DFT results

trigonal PbMgSe2 in No. 164 / optB88-vdW / m_e* 0.28 m0
MgScNO in P4/mmm, +1.2% uniaxial strain along [001] / DFT (r2SCAN) / unit-cell parameter a 3.107 Å / length of lattice vector c 4.423 Å / mass per unit volume 3.861 g/cm^3 / mean NN distance 2.197 Å / shortest O–neighbor distance in the first coordination shell 2.197 Å / longest O bond length in the first coordination shell 2.211 Å
monoclinic In2O3 (indium(III) oxide) in No. 12 / DFT (r2SCAN) / volume 13.2 Å³/atom; vs observed: In2O3 (R-3c): volume = 12.61 Å³/atom (diffraction)
cubic Ca3PBr3 in No. 221 / DFT (r2SCAN) (remark: without LO-TO splitting) / highest optical phonon frequency at Γ 227 1/cm
trigonal NiCo2Si6 in No. 164 / DFT (PBEsol) / phonon-limited basal-plane resistivity at 300 K 7.677 micro-ohm cm / phonon-limited electrical resistivity ρ_c at 300 K 9.628 micro-ohm cm / EPC constant λ 0.272 / electron mean free path λ (300 K) 15.94 nm
hexagonal perovskite barium nickelate, -3% strain along the [0001] axis, no transverse cell relaxation / SevenNet-0 (machine-learned potential) / lowest optical phonon frequency at Γ (imaginary shown as negative) 53.61 1/cm
tetragonal Ni3Sc2Y in No. 123, lattice fixed to that of YSc2Pd3 / rev-vdW-DF2 / near-Fermi-level density of states (DOS, window half-width ≈ 0.2 eV) 0.764 states/eV per atom
orthorhombic KGaO2 (potassium metagallate) in No. 33, lattice fixed to that of KAlO2 / DFT (r2SCAN) (remark: without LO-TO splitting) / highest optical phonon frequency at Γ 831 1/cm
trigonal ordered AgIn0.5Ga0.5O2 in No. 164 / r²SCANh / calculated direct band gap 2.534 eV
trigonal W2Si in No. 164, lattice fixed to that of W2Al / r²SCAN+rVV10 / near-Fermi-level density of states (DOS, window half-width ≈ 0.2 eV) 0.618 states/eV per atom / mean Fermi speed 6.432 10⁵ m/s
orthorhombic MoHfN2 in No. 59 / hybrid DFT (HSE06) / calculated band gap 0.00 eV
triclinic SeS (selenium monosulfide) in No. 1 / rVV10 (remark: doubtful: it relaxed to a cell whose proportions differ from the given one's by over 8%) / lowest optical phonon frequency at Γ (imaginary shown as negative) 69.89 1/cm